When hexagonal HfTe (space group P-6m2, no. 187) is calculated with PET-OMAD-S (machine-learned potential), the isotropic shear modulus μ (Hill approximation) is 71.27 GPa, the Young's modulus E in the Hill approximation is 176.9 GPa, the elastic modulus C<sub>11</sub> is 165.8 GPa, the elastic modulus C<sub>12</sub> is 60.51 GPa, the elastic modulus C<sub>13</sub> is 92.96 GPa and the elastic modulus C<sub>33</sub> is 229.1 GPa.

As measured, Cd3Nb (Pm-3m) has a volume of 18.72 Å³/atom (diffraction). When cubic Cd<sub>3</sub>Nb (space group Pm-3m, no. 221) is calculated with GGA-PBEsol, the average volume per atom is 19.0 Å3/atom.

We ran HSE03+SOC on monoclinic Zr<sub>2</sub>PS<sub>2</sub> (space group C2/m, no. 12) and found that its computed bandgap is 0.00 eV.

When tetragonal In<sub>2</sub>MgSe<sub>4</sub> (space group I422, no. 97) is calculated with r2SCAN meta-GGA, the mass density is 5.110 g cm⁻³, the average nearest-neighbour interatomic distance is 2.685 Å, the a is 7.458 Å, the c is 6.658 Å and the mean distance between the magnesium site and the 8 closest atoms is 3.182 Å.

We ran GGA-PBEsol on orthorhombic AlCuNiHf (space group Imm2, no. 44) and found that its near-Fermi-level density of states (DOS, window half-width ≈ 0.4 eV) is 0.457 states/eV per atom and its max. Γ phonon freq. (computed cell) is 291.3 cm^-1.

When orthorhombic TiW<sub>4</sub>C<sub>5</sub> (space group Amm2, no. 38) is calculated with GGA-PBEsol, the bulk resistivity at room temperature is 50.6 micro-ohm cm.

When trigonal ordered In<sub>0.75</sub>Al<sub>0.25</sub>P<sub>0.5</sub>As<sub>0.5</sub> (space group P3m1, no. 156) (-4.5% axial strain in the [1-100] direction) is calculated with CHGNet 0.3.0 (machine-learned potential), the strain energy is 4.135 meV/atom and the uniaxial stress (tension positive) is -1.208 GPa.

We ran HISS on orthorhombic SnCdCu<sub>2</sub>Te<sub>2</sub>S<sub>2</sub> (space group Fmm2, no. 42) and found that its computed bandgap is 1.06 eV.

When Hg3SSe2 (space group Imm2) is calculated with r2SCAN meta-GGA, the average volume per atom is 28.3 Å3/atom.

In the lab, unstrained WCa3O6 (P21/c) shows a volume of 12.91 Å³/atom (diffraction). When double perovskite WCa<sub>3</sub>O<sub>6</sub> (ε<sub>biax</sub> = +1.2% in the (100) plane) is calculated with HSE06 hybrid DFT, the average volume per atom is 13.1 Å3/atom.

We ran GGA-PBEsol on monoclinic NbLaSrBaO<sub>6</sub> (space group Cm, no. 8) and found that its computed bandgap is 3.27 eV.

We ran PET-OMat-S (machine-learned potential) on rhombohedral ordered In<sub>0.5</sub>Al<sub>0.5</sub>As<sub>0.75</sub>Sb<sub>0.25</sub> (space group R3m, no. 160) and found that its formation energy is -0.26 eV per atom.

When Ti4WGa3 (space group P4/mmm) is calculated with r2SCAN meta-GGA, the average volume per atom is 15.6 Å3/atom.

When IrPtGeSi (space group Pmn21) is calculated with GGA-PBEsol, the near-Fermi-level density of states (DOS, window half-width ≈ 0.2 eV) is 0.142 states/eV per atom, the isotropic shear modulus μ (Hill approximation) is 92.54 GPa, the Young's modulus E in the Hill approximation is 241.3 GPa, the Poisson's ratio (Voigt–Reuss–Hill average) is 0.304, the polycrystalline longitudinal sound velocity is 4.940 km/s and the transverse sound velocity v<sub>t</sub> of the polycrystalline aggregate is 2.623 km/s.

When orthorhombic Al<sub>3</sub>P<sub>2</sub>As (space group Imm2, no. 44) (ε<sub>biax</sub> = +0.5% in the (100) plane) is calculated with optB88-vdW, the strain energy is 0.547 meV/atom and the mean in-plane normal stress in the tension-positive convention is 0.823 GPa.

We ran HSEsol on Y3NiZn2Al3 (space group P-62m) and found that its near-Fermi-level density of states (DOS, window half-width ≈ 0.2 eV) is 0.465 states/eV per atom.

When rutile VO<sub>2</sub> is calculated with PBEsol+SOC, the near-Fermi-level density of states (DOS, window half-width ≈ 0.2 eV) is 0.512 states/eV per atom, the maximum site-projected spin moment is 1.033 Bohr magnetons and the maximum absolute m<sub>orb</sub> over all atomic sites is 0.023 Bohr magnetons.

When cubic Sr<sub>2</sub>Si (ε<sub>biax</sub> = -0.8% in the (001) plane) is calculated with GGA-PBEsol, the strain energy is 1.397 meV/atom and the mean in-plane normal stress in the tension-positive convention is -0.615 GPa.

We ran evGW@r²SCAN on In3GaP3As (space group Cm) (-2.4% biaxial strain in the (001) plane) and found that its computed direct band gap is 1.259 eV.

When Cu2HgSiSeTe3 (space group Cm) (-2.4% uniaxial strain along [100]) is calculated with GGA-PBEsol (remark: without LO-TO splitting), the ω<sub>max</sub>(Γ) is 370 cm^-1.

When cubic PdCuP (space group F-43m, no. 216) is calculated with HSE12s, the bulk modulus B<sub>0</sub> is 140 GPa.

When orthorhombic ordered Rb<sub>0.6</sub>Li<sub>0.4</sub>I (space group Immm, no. 71) is calculated with B3PW91, the computed bandgap is 4.90 eV.

We ran HSE06 hybrid DFT on La3YS4 (space group Cmmm) (remark: doubtful: it includes the strain energy of another functional's geometry) and found that its formation energy is -2.32 eV per atom.

When Ga2Se5 (space group I4/m) is calculated with HSE06 hybrid DFT (remark: doubtful), the orientationally averaged effective hole mass (harmonic average) is 0.610 m₀.

When tetragonal Ga<sub>2</sub>ZnZr (space group P4/mmm, no. 123) (P = 1.5 GPa) is calculated with HISS, the lowest optical phonon frequency at Γ (imaginary shown as negative) is 132.4 cm^-1.

When orthorhombic WNb<sub>2</sub>TaP<sub>4</sub> (space group Pmm2, no. 25) is calculated with PBEsol+DMFT, the computed bandgap is 0.00 eV.

We ran HSE06 hybrid DFT on tetragonal HfBa<sub>2</sub>Se<sub>4</sub> (space group I4/mmm, no. 139) (+1.5% (001) biaxial strain, out-of-plane dimension fixed) and found that its computed bandgap is 1.18 eV.

We ran r²SCAN+D3(BJ) on monoclinic ordered GeS<sub>1.25</sub>Se<sub>0.75</sub> (space group Pm, no. 6) and found that its average volume per atom is 21.0 Å3/atom.

When hexagonal GaNiW<sub>4</sub>C<sub>2</sub> (space group P-6m2, no. 187) is calculated with HSE06 hybrid DFT, the lowest optical phonon frequency at Γ (imaginary shown as negative) is 48.24 cm^-1.

We ran r2SCAN meta-GGA on TaMo8 (space group I4/mmm) (at 4.5 GPa) and found that its a is 9.446 Å, its c is 3.149 Å, its mass density is 11.21 g cm⁻³, its average nearest-neighbour interatomic distance is 2.704 Å, its shortest Ta–neighbor distance in the first coordination shell is 2.751 Å and its d<sub>max</sub> from Ta to its first coordination shell is 2.751 Å.

We ran PET-MAD-S 1.6 (machine-learned potential) on orthorhombic ordered Mg<sub>0.5</sub>Hg<sub>0.5</sub>Te (space group Pmn2<sub>1</sub>, no. 31) and found that its bulk modulus B<sub>0</sub> is 37 GPa.

When Ti4PN2S (space group P-6m2) is calculated with r2SCAN meta-GGA, the near-Fermi-level density of states (DOS, window half-width ≈ 0.2 eV) is 0.391 states/eV per atom.